vdW-DF-cx predicts that GePbO2 (P4mm) has a K<sub>0</sub> of 49 GPa.
PBE+D4 predicts that O3 Si1 Zn1 (Cm, #8) (+2% biaxial strain in the (001) plane) has an average electron effective mass of 0.30 m_0.
DFT (LDA) predicts that Fe3CoB2 (Fmm2) (+1.6% biaxial strain in the (010) plane, other dimensions held) has a mean distance to the closest neighbouring atom of 2.108 Å, a smallest first-neighbour distance of boron of 2.077 Å and a d<sub>max</sub> from B to its first coordination shell of 2.143 Å.
PET-OMat-S (machine-learned potential) gives Al2 Cu1 (P-3m1, #164) (+2% biaxial strain in the (0001) plane) a lowest optical phonon frequency at Γ (imaginary shown as negative) of 153.2 1/cm.
PBEsol+D3(BJ) predicts that F3 Ga4 P3 (C2, #5) has a calculated VBM–CBM gap of 0.7 eV.
As measured, unstrained Si3N4 (P31c) has an optical gap of 5.6 eV (powder, diffuse reflectance edge). DFT-PBEsol predicts that alpha-Si<sub>3</sub>N<sub>4</sub> (P31c, #159) (+0.75% biaxial strain in the (0001) plane) has a calculated VBM–CBM gap of 4.5 eV.
PET-OMat-S (machine-learned potential) predicts that In4Al2P3Sb3 (Cm) (-1.5% biaxial strain in the (001) plane) has a volume of 28 A^3/atom.
DFT-PBEsol gives Fe7Ni (P-6m2) (-3% uniaxial strain along [0001], other dimensions held) a DOS within ~0.2 eV of E<sub>F</sub> of 1.231 states/eV per atom, a near-E<sub>F</sub> spin polarization of -5.06 %, a largest local magnetic moment (spin contribution) of 0.505 μB, an E<sub>strain</sub> of 15.46 meV per atom and an axial stress under uniaxial loading (tensile positive) of -17.14 GPa.
PBE+D3(BJ) gives CuSn4AuBi4 (C2) (+2.4% biaxial strain in the (001) plane) a DOS within ~0.2 eV of E<sub>F</sub> of 0.549 states/eV per atom.
When GaP (F-43m) is measured, the volume is 20.24 Å³/atom (diffraction). PET-OMat-S (machine-learned potential) gives zinc-blende GaP (F-43m) a volume of 21 A^3/atom.
DFT (LDA) predicts that TaNbN2 (P2/m) has a volume of 10 A^3/atom.
Experimentally, CaO (lime, Fm-3m) at ambient pressure has a melting point of 2927 °C. DFT-r2SCAN predicts that B1 CaO (at 9 GPa) has a melting point of 3900 K.
optB88-vdW predicts that Ge1 Si5 (P3m1, #156) has a lowest optical phonon frequency at Γ (imaginary shown as negative) of 87.37 1/cm.
PET-OMat-S (machine-learned potential) predicts that Al3 Ni1 Pt1 (P3m1, #156) (-0.5% biaxial strain in the (11-20) plane) has a volume of 15 A^3/atom.
DFT-PBE gives C2 Hf3 N3 Zr2 (R3m, #160) a volume of 12 A^3/atom.
DFT-PBEsol gives As3 Sn4 (R-3m, #166) (+3.6% uniaxial strain along [1-100], other dimensions held) an E<sub>strain</sub> of 9.333 meV per atom and an axial stress under uniaxial loading (tensile positive) of 3.185 GPa.
DFT-PBE predicts that Al1 Pr1 Sn1 (I4<sub>1</sub>md, #109) (+3% biaxial strain in the (001) plane) has a DOS within ~0.2 eV of E<sub>F</sub> of 2.231 states/eV per atom, a near-E<sub>F</sub> spin polarization of 84.33 %, a largest local magnetic moment (spin contribution) of 2.157 μB, an E<sub>strain</sub> of 13.40 meV per atom and an average of the two in-plane principal stresses (tension taken as positive) of 1.999 GPa.
DFT-PBEsol gives In2Al2GaSb5 (C2) a crystal density of 5.162 g/cm3, a mean distance to the closest neighbouring atom of 2.685 Å, a unit-cell edge length a of 14.01 Å, a lattice parameter b of 6.283 Å, a c lattice constant of 9.911 Å and a conventional unit cell angle β of 134.8 °.
GLLB-SC predicts that Al1 In1 N3 Sc1 (P3m1, #156) has a calculated VBM–CBM gap of 3.5 eV.
DFT (LDA) predicts that Cd1 Mg3 Te4 (P-43m, #215) has a K<sub>0</sub> of 41 GPa.
DFT-PBE predicts that Ca1 Pb1 Te2 (P4/mmm, #123) (+2.4% biaxial strain in the (001) plane) (remark: doubtful) has a mean electronic dielectric constant ε<sub>∞</sub> of 14.93.
DFT-PBEsol predicts that O6 Pb1 Sr1 Zr2 (I-42m, #121) (remark: doubtful) has an average electron effective mass of 0.50 m_0.
DFT-PBE predicts that a freestanding sheet of Se4 V1 W1 (remark: doubtful) has a net magnetization of 0.1 Bohr magnetons per atom.
DFT (LDA) gives Hf3 Se8 Zr1 (Pmm2, #25) (remark: doubtful: the gap is so narrow that the bands may be crossed or inverted) a calculated minimum direct band gap of 0.125 eV.
vdW-DF predicts that Hf1 O4 Zr1 (Pc, #7) (-0.8% biaxial strain in the (001) plane) has an E<sub>strain</sub> of 1.951 meV per atom and an average of the two in-plane principal stresses (tension taken as positive) of -3.307 GPa.
DFT-HSE06 predicts that a freestanding sheet of S2 W1 (+2% biaxial strain in its plane) has a calculated VBM–CBM gap of 1.8 eV.
In experiments on unstrained CuBr (F-43m), the highest zone-centre phonon is 138 cm⁻¹ (single crystal, 80 K, Raman). PET-OMAD-S (machine-learned potential) gives gamma-CuBr (F-43m, #216) (+3% biaxial strain in the (001) plane, other dimensions held) (remark: without LO-TO splitting) a highest optical phonon frequency at Γ of 117 1/cm.
DFT (LDA) predicts that monoclinic Cr<sub>3</sub>Se<sub>4</sub> (-0.8% uniaxial strain along [010]) has a net magnetization of 1.4 Bohr magnetons per atom.
DFT-r2SCAN predicts that ScInS2Te (Imm2) has a calculated minimum direct band gap of 2.027 eV.
PET-OMat-S (machine-learned potential) predicts that β-pyrochlore CsW<sub>2</sub>O<sub>6</sub> has a volume of 16 A^3/atom.
DFT (LDA) predicts that C2 Ge1 Si3 (P3m1, #156) (at 2 GPa) has a DOS within ~0.2 eV of E<sub>F</sub> of 0.240 states/eV per atom.
GW (G₀W₀@PBE) gives Na1 Nb1 O2 (P6<sub>3</sub>/mmc, #194) a calculated minimum direct band gap of 2.428 eV.